{"formula": "monoclinic Ba2Ga2O5", "sg": "C2/m, monoclinic", "xc": "MACE-MPA-0 (machine-learned potential)", "V/N [Å³ per atom]": 15.7}
{"formula": "tetragonal cadmium chromium sulfide", "sg": "I41/amd, tetragonal", "xc": "DFT (r2SCAN)", "largest single-site spin moment (m_max) [μB]": 3.073, "expt.": "CdCr2S4 (normal cubic spinel, Fd-3m): ordered moment = 3 μB (single crystal, for Cr, 2 K, SQUID magnetometry)"}